Simulation summary

Q: What does r2SCAN meta-GGA give for orthorhombic lithium tetrahydridoborate?
A: The cell parameter a is 7.169 Å, the b-axis lattice constant is 4.368 Å and the c lattice constant is 6.576 Å.

When Hg2SO4 (P2/c) is measured, a = 6.277, b = 4.429, c = 8.36 Å (single crystal, 295 K, single-crystal X-ray diffraction, on the paper's own axes).
Q: What does r²SCAN+rVV10 give for Hg2SO4 in P2/c?
A: The cell parameter a is 6.309 Å, the b-axis lattice constant is 4.366 Å, the c lattice constant is 8.332 Å and the beta is 92.38 deg.

Q: What does DFT (PBEsol) give for KB3O5 in P21/c?
A: The cell parameter a is 9.330 Å, the b-axis lattice constant is 6.667 Å, the c lattice constant is 21.146 Å and the beta is 94.15 deg.

In the lab, Na2SiO3 (Cmc21) shows a = 10.43, b = 6.02, c = 4.81 Å (diffraction, on the paper's own axes).
Q: What does r²SCAN+rVV10 give for Na2SiO3 in Cmc21?
A: The cell parameter a is 10.481 Å, the b-axis lattice constant is 6.041 Å and the c lattice constant is 4.772 Å.